{"formula": "HgCd₄Se₂Te₃", "sg": "#160", "xc": "HSE", "calculated electronic band gap [eV]": 0.76}
{"formula": "Hf₄Zr₂FeAs₂", "sg": "#38", "case": "-1% uniaxial strain along [010]", "xc": "HSE12", "calculated electronic band gap [eV]": 0.00}
{"formula": "Li₂TaO₃", "sg": "#12", "case": "Immm order", "xc": "HSE", "calculated electronic band gap [eV]": 0.00}
{"formula": "Gd₂MoO₆", "sg": "#121", "xc": "HSE", "calculated electronic band gap [eV]": 4.71, "measured": "Gd2MoO6 (C2/c): band gap 3.28 eV (powder, absorption edge from reflection spectrum)"}
{"formula": "MnGa2Se4", "sg": "I-4", "case": "spins up-up-down-down", "xc": "r²SCAN", "calculated electronic band gap [eV]": 1.62, "measured": "MnGa2Se4 (defective chalcopyrite, I-4): band gap 2.67 eV (single crystal, 0 K, temperature-dependent optical absorption)"}
{"formula": "PdPt₅B₂", "sg": "#71", "case": "on the lattice of PdNi5B2", "xc": "HISS", "calculated electronic band gap [eV]": 0.00}
{"formula": "MoIr₃Co₂", "sg": "#12", "xc": "GGA-PBEsol", "calculated electronic band gap [eV]": 0.00}
{"formula": "CaTiIrAl", "sg": "P4222", "xc": "HSE12s", "calculated electronic band gap [eV]": 0.40}
{"formula": "wurtzite-kesterite copper zinc silicon sulfide", "case": "-1.5% uniaxial strain along [100]", "xc": "HSE", "calculated electronic band gap [eV]": 3.17, "measured": "unstrained Cu2ZnSiS4 (orthorhombic, wurtzite-derived, Pmn21): band gap 3.25 eV"}
{"formula": "C12H8N4O2", "sg": "C2/m", "xc": "HISS", "calculated electronic band gap [eV]": 2.35}
{"formula": "TiSOCl₆", "sg": "#2", "case": "-3% biaxial strain in the (001) plane, other dimensions held", "xc": "DFT-LDA", "calculated electronic band gap [eV]": 2.15}
{"formula": "In2TeSe", "sg": "Fmmm", "case": "-2.25% biaxial strain in the (010) plane", "xc": "optB88-vdW", "calculated electronic band gap [eV]": 0.00}